DFT results

## MoTaS4, 2D form, under an in-plane biaxial strain of +3%
PBEsol results
density of states N(E) averaged over approximately E_F ± 0.2 eV: 0.394 states/eV per atom
total energy per atom referenced to zero strain: 25.92 meV atom⁻¹
mean in-plane 2D stress (positive = tensile): 4.403 N/m

## TiHf3O8 in P2/m, (100)-plane biaxial strain: -0.5%
SCAN results
calculated smallest valence-to-conduction band gap at the same k-point: 2.832 eV

## AlNaGe in P4/nmm
PBEsol results
lattice parameter a: 4.151 Å
unit-cell parameter c: 7.370 Å
ρ: 3.206 g/cm^3
average distance from each atom to its closest neighbor: 2.783 Å
experiment: a = 4.163, c = 7.415 Å (anti-PbFCl type, tetragonal, XRD)

## AlCuRu in F-43m
PBE results
cell volume per atom: 15.2 Å^3/atom

## W2Nb in I4/mmm
PBE results
density of states N(E) averaged over approximately E_F ± 0.2 eV: 0.406 states/eV per atom
avg. Fermi velocity v_F: 7.874 10⁵ m/s
Voigt–Reuss–Hill shear modulus: 115.3 GPa
modulus of elasticity (Hill average): 300.8 GPa
elastic stiffness c11: 440.2 GPa
elastic stiffness c12: 167.1 GPa

## Sn2SSe in P4/mmm, cell parameters taken from Pb2SSe
LDA results
average distance from each atom to its closest neighbor: 2.976 Å
⟨d⟩ from the Sn site to its 6 NNs: 2.977 Å

## Zr4AgCu in C2/m, +2.25% uniaxial strain along [010], other dimensions held
PBEsol results
density of states N(E) averaged over approximately E_F ± 0.2 eV: 0.670 states/eV per atom
total energy per atom referenced to zero strain: 5.031 meV atom⁻¹
σ_uniaxial (tensile > 0): 3.690 GPa

## NiCoMn2P2 in Pmn21, (001)-plane biaxial strain: +4.5%
LDA results
magnetization M: 0.84 μ_B/atom

## Al4CuPt3 in R3
TPSS results
density of states N(E) averaged over approximately E_F ± 0.2 eV: 0.236 states/eV per atom

## Sn7Si9 in P3m1
PBEsol results
remark: doubtful: it includes the strain energy of another functional's geometry
enthalpy of formation: 0.19 eV per atom

## Al7GaP8 in R3m
PET-MAD-S 1.6+D3(BJ) (machine-learned potential) results
elastic stiffness c44: 42.65 GPa

## layered perovskite MoSr2O4 in I4/mmm, under an applied pressure of 6 GPa
PBEsol results
relative volume change: -3.592 %

## GeSi3O8 in P3
PBEsol results
cell volume per atom: 16.3 Å^3/atom

## HfSi2N4 in R3m, (11-20)-plane biaxial strain: -3%
HSE06@PBE results
calculated E_g: 3.33 eV

## WMoN2 in P3m1, -1.5% biaxial strain in the (0001) plane
PBE results
calculated E_g: 0.00 eV

## CsInOS in Pmm2, at 4.5 GPa
PBE results
cell volume per atom: 25.3 Å^3/atom